Simulation summary

PBE run on hexagonal Co7Tm2B3 (space group P6/mmm, #191) finished: lattice constant a = 4.979 Å, lattice constant c = 12.75 Å; vs experiment: a = 5.002 Å (298 K)
PBEsol run on monoclinic Ge2SnSiO8 (space group Pm, #6), +0.5% isotropic strain within the (001) plane finished: lattice constant a = 4.469 Å, lattice constant b = 2.940 Å, lattice constant c = 8.912 Å, density = 5.958 g/cm³, mean distance to the nearest neighbour = 1.873 Å, shortest distance from Ge to its first shell of neighbours = 1.899 Å
PBE run on rhombohedral Ge2SSe (space group R-3m, #166), under 4 GPa pressure finished: lattice constant a = 3.843 Å, lattice constant c = 18.80 Å, density = 5.308 g/cm³, mean distance to the nearest neighbour = 2.697 Å, shortest distance from Se to its first shell of neighbours = 2.757 Å, longest distance from Se to its first shell of neighbours = 2.757 Å
PBEsol run on orthorhombic copper thiophosphate (Cu3PS4) (space group Pmn2_1, #31) finished: lattice constant a = 7.182 Å, lattice constant b = 6.261 Å, lattice constant c = 6.011 Å, density = 4.298 g/cm³, mean distance to the nearest neighbour = 2.156 Å; vs experiment: a = 7.282, b = 6.339, c = 6.075 Å (diffraction, on the paper's own axes)
PBE+U run on hexagonal Al3GdB3 (space group P6_3/mmc, #194) finished: lattice constant a = 3.721 Å, lattice constant c = 17.50 Å
r2SCAN run on NaMnBi (space group P4/nmm) finished: lattice constant a = 4.536 Å, lattice constant c = 7.637 Å, density = 6.063 g/cm³, mean distance to the nearest neighbour = 2.998 Å, shortest distance from Na to its first shell of neighbours = 3.281 Å, longest distance from Na to its first shell of neighbours = 3.465 Å; vs experiment: a = 4.571, c = 7.743 Å (neutron powder diffraction)
PBEsol run on trigonal Al2In3ScN6 (space group P3m1, #156), +4.5% uniaxial strain parallel to [0001] finished: lattice constant a = 3.345 Å, lattice constant c = 17.16 Å, density = 5.266 g/cm³, mean distance to the nearest neighbour = 2.024 Å, shortest distance from In to its first shell of neighbours = 2.120 Å, longest distance from In to its first shell of neighbours = 2.240 Å
PBE run on Ni3Cu2Al5 (space group P4/mmm), +1.5% uniaxial strain along [110] finished: lattice constant a = 2.933 Å, lattice constant c = 14.70 Å, density = 5.753 g/cm³, mean distance to the nearest neighbour = 2.511 Å, shortest distance from Cu to its first shell of neighbours = 2.578 Å, longest distance from Cu to its first shell of neighbours = 2.960 Å
PBE run on orthorhombic Ni2Lu3Si3 (space group Cmcm, #63) finished: lattice constant a = 4.088 Å, lattice constant b = 9.922 Å, lattice constant c = 13.58 Å
PBEsol run on rhombohedral lanthanum orthoferrite (LaFeO3) (space group R-3c, #167), under 12 GPa pressure finished: lattice constant a = 5.328 Å, lattice constant c = 12.86 Å, density = 7.650 g/cm³, mean distance to the nearest neighbour = 1.999 Å, shortest distance from O to its first shell of neighbours = 1.887 Å, longest distance from O to its first shell of neighbours = 1.887 Å; vs experiment: LaFeO3 (orthorhombic, Pnma) at ambient pressure: density = 6.63 g/cm³
PBE run on tetragonal Al2NiRu (space group P4/mmm, #123), +1.6% isotropic strain within the (001) plane finished: lattice constant a = 3.050 Å, lattice constant c = 5.663 Å, density = 6.737 g/cm³, mean distance to the nearest neighbour = 2.577 Å, shortest distance from Al to its first shell of neighbours = 2.575 Å, longest distance from Al to its first shell of neighbours = 3.050 Å
r2SCAN run on trigonal NbTa2N3 (space group P3, #143), -1.6% uniaxial strain parallel to [11-20] finished: lattice constant a = 5.217 Å, lattice constant c = 5.835 Å, density = 12.13 g/cm³, mean distance to the nearest neighbour = 2.075 Å, shortest distance from Nb to its first shell of neighbours = 2.035 Å, longest distance from Nb to its first shell of neighbours = 2.185 Å
PBE run on hexagonal TiSiC2 (space group P6_3mc, #186) finished: lattice constant a = 3.237 Å, lattice constant c = 10.42 Å, density = 3.511 g/cm³, mean distance to the nearest neighbour = 1.925 Å, shortest distance from C to its first shell of neighbours = 1.886 Å, longest distance from C to its first shell of neighbours = 2.121 Å
PBE run on Ir2Ni2GeSi (space group P3m1) finished: lattice constant a = 4.067 Å, lattice constant c = 5.528 Å, density = 12.63 g/cm³, mean distance to the nearest neighbour = 2.449 Å
r2SCAN run on clinopyroxene calcium magnesium metasilicate finished: lattice constant a = 9.757 Å, lattice constant b = 8.906 Å, lattice constant c = 5.257 Å, density = 3.273 g/cm³, mean distance to the nearest neighbour = 1.731 Å, β of the conventional cell = 105.9 °; vs experiment: a = 9.747, b = 8.932, c = 5.249 Å (powder XRD, on the paper's own axes), density = 3.277 g/cm³ (diopside, 298 K, X-ray diffraction)
PBE run on Mo2Nb2S5Se3, nanosheet finished: lattice constant a = 3.327 Å, lattice constant b = 11.51 Å, mean distance to the nearest neighbour = 2.463 Å, height between the outermost atoms = 3.472 Å, shortest distance from Mo to its first shell of neighbours = 2.414 Å, longest distance from Mo to its first shell of neighbours = 2.569 Å